[r2SCAN meta-GGA] orthorhombic Ge1 Pt1 Rh2 (Cmcm): mean atomic volume = 14 A^3/atom
[r2SCAN meta-GGA] cubic Be1 Cr4 Cu1 Se8 (F-43m): mean atomic volume = 20 A^3/atom
[r2SCAN meta-GGA] trigonal Hf1 O9 Rh2 Sr4 (P321): mean atomic volume = 14 A^3/atom
[r2SCAN meta-GGA] La6YAl (P4/mmm): mean atomic volume = 34 A^3/atom
[r2SCAN meta-GGA] HfIn2 (Cmmm): mean atomic volume = 22 A^3/atom
[r2SCAN+rVV10] orthorhombic I5 Po1 Ra4 (Immm): mean atomic volume = 51 A^3/atom
[r2SCAN meta-GGA] LaScCu2Si2 (P-3m1): mean atomic volume = 18 A^3/atom
[r2SCAN meta-GGA] K2Na2Gd4Nb2O13 (C2/c): mean atomic volume = 15 A^3/atom [expt.: volume 14.74 Å³/atom (294 K, diffraction)]
[r2SCAN+rVV10] monoclinic P2 Pd3 Rb2 (C2): mean atomic volume = 25 A^3/atom
[r2SCAN+rVV10] Cs2KTe3 (Cmcm): mean atomic volume = 47 A^3/atom
[r2SCAN meta-GGA] Tl3Cu3V2S8 (C2): mean atomic volume = 23 A^3/atom
[r2SCAN+rVV10] monoclinic C4H4O4Br2 (C2/c): mean atomic volume = 12 A^3/atom [expt.: volume 13.24 Å³/atom (298 K, diffraction)]
[r2SCAN meta-GGA] rhombohedral Al3 Mg2 Zn1 (R-3m): mean atomic volume = 18 A^3/atom
[r2SCAN+rVV10] triclinic C14H10N4O6Zn (P-1): mean atomic volume = 10 A^3/atom [expt.: volume 10.80 Å³/atom (150 K, diffraction)]
[r2SCAN meta-GGA] monoclinic cadmium diphosphide (CdP2) (P21/c): mean atomic volume = 24 A^3/atom [expt.: CdP2 (Pna21): volume 23.07 Å³/atom (diffraction)]
[r2SCAN meta-GGA] orthorhombic Al1 F6 K1 Mg1 (Imma): mean atomic volume = 14 A^3/atom
[r2SCAN meta-GGA] orthorhombic Ga3 Hf4 Rh1 (Pmm2): mean atomic volume = 18 A^3/atom
[r2SCAN meta-GGA] monoclinic ordered Mg1.5Zn1.5As2 (Cm): mean atomic volume = 22 A^3/atom
[r2SCAN meta-GGA] trigonal O6 Pd2 Zr1 (P-31m): mean atomic volume = 11 A^3/atom
[r2SCAN+rVV10] triclinic Br2 Pt1 S1 (P-1): mean atomic volume = 25 A^3/atom
[r2SCAN meta-GGA] Ca5Ga2Bi (I4/mcm): mean atomic volume = 30 A^3/atom
[r2SCAN meta-GGA] NaGaAs (C2/m): mean atomic volume = 23 A^3/atom
[r2SCAN meta-GGA] tetragonal Ga4 Ni3 Rh1 Y2 (P-4m2): mean atomic volume = 16 A^3/atom
[r2SCAN meta-GGA] orthorhombic Ca2 Cu1 (Pnma): mean atomic volume = 28 A^3/atom